* C$_{8}$H$_{2}$F$_{4}$O$_{4}$ in C2/m, monoclinic, P = 4.5 GPa: HLE17 calculated direct band gap 4.444 eV
* cubic spinel In$_{2}$CdO$_{4}$, P = 8 GPa: DFT (PBEsol) calculated direct band gap 1.227 eV
* Sr3SnH2 in Cmcm: ωB97X calculated direct band gap 4.070 eV
* InCs$_{2}$I$_{5}$ in P4/mmm, tetragonal: LDA (VWN) calculated direct band gap 0.768 eV
* Pb$_{4}$GeS$_{4}$Se in R3m, rhombohedral, using the Sn$_{4}$GeS$_{4}$Se cell parameters: N12 calculated direct band gap 0.350 eV
* PdCs$_{2}$S$_{2}$ in Cmc2$_{1}$, orthorhombic, (100)-plane biaxial strain: -3.6%: GW (G₀W₀@PBE) calculated direct band gap 2.399 eV
* BeHgS$_{2}$ in R3m, rhombohedral: PBEsol+D3(BJ) calculated direct band gap 0.850 eV
* anti-CdCl2-type Cs$_{2}$O in R$\bar{3}$m, rhombohedral: PBE0@PBE calculated direct band gap 3.635 eV [experimental value: smallest direct gap = 2.2 eV (powder, 4.2 K, optical absorption)]
* CuCsBr$_{3}$ in I4/mmm, tetragonal, under uniaxial strain of +0.8% in the [001] direction: DFT (r2SCAN) calculated direct band gap 0.229 eV
* HgCdSSe in P3m1, trigonal: hybrid DFT (HSE06) calculated direct band gap 0.780 eV, harmonic mean of the directional hole effective masses 0.209 m₀
* Ga$_{4}$CdAs$_{4}$Se in R3m, rhombohedral: hybrid DFT (HSE06) calculated direct band gap 1.168 eV
* Pb$_{2}$H$_{2}$Cl$_{4}$ in P2$_{1}$/c, monoclinic: DFT-LDA calculated direct band gap 1.192 eV